First-principles data

compound  symmetry  case  functional  remark  highest zone-center phonon [cm⁻¹]  observed
rock-salt barium sulfide  -  +2% [110] uniaxial strain, lateral dimensions fixed  AM05  without LO-TO splitting  153  unstrained BaS (Fm-3m): highest zone-centre phonon = 150 cm⁻¹ (infrared reflection TO mode)
MgZnO2  P4/mmm  +3% biaxial strain in the (001) plane  DFT-PBE  without LO-TO splitting  521  -
NbTaCSi  P4/mmm  -  MACE-MPA-0 (machine-learned potential)  without LO-TO splitting  439  -
CuAu-I ordered Ga₀.₅In₀.₅As  -  (001) plane strained biaxially by +1%, remaining dimensions unchanged  DFT (LDA)  without LO-TO splitting  236  -